Computed values

According to PET-OMAD-S (machine-learned potential), In5NAs4 in R3m has a cell volume per atom of 25.5 Å^3/atom. According to r2SCAN meta-GGA, B11 TiAu in P4/nmm (+1.6% uniaxial strain along [001]) has a cell volume per atom of 16.9 Å^3/atom. Measurements on unstrained TiAu (Pm-3m) find a volume of 17.23 Å³/atom (diffraction). According to optB88-vdW, Ti2Ba3S7 in I4/mmm has a cell volume per atom of 24.6 Å^3/atom. At the GFN1-xTB (tight binding) level, rock-salt VC shows a cell volume per atom of 8.8 Å^3/atom. Experiment gives it a volume of 9.14 Å³/atom (diffraction).